{"formula": "tetragonal Nb2OsB2", "sg": "P4/mnc", "case": "189Os Mössbauer parameters", "xc": "DFT-r2SCAN", "δ(Os) relative to the ¹⁸⁹Ir source [mm/s]": -0.56}
{"formula": "rhombohedral ScZrNi2Sn2", "sg": "R3m", "xc": "DFT-r2SCAN", "Fermi-level density of states [per eV per atom]": 0.59}
{"formula": "orthorhombic Ni3CoF8", "sg": "C222", "xc": "r2SCAN+U", "average volume of nickel atoms by Bader partitioning [Å³]": 9.1, "average volume of cobalt atoms by Bader partitioning [Å³]": 9.2, "average volume of fluorine atoms by Bader partitioning [Å³]": 14.1}
{"formula": "lanthanum zirconate pyrochlore", "xc": "DFT-r2SCAN", "Pugh's ratio B/G": 1.90, "longitudinal speed of sound [km/s]": 6.93, "transverse sound velocity [km/s]": 3.86, "Debye velocity [km/s]": 4.29, "θD [K]": 526, "minimum lattice thermal conductivity κ_min [W/m·K]": 1.4, "experiment": "longitudinal speed of sound 6.371 km/s (polycrystal, 98.75% dense, ultrasonic reflection), transverse speed of sound 3.72 km/s (polycrystal, 98.75% dense, ultrasonic reflection), mean speed of sound 4.126 km/s (polycrystal, 98.75% dense, ultrasonic reflection)"}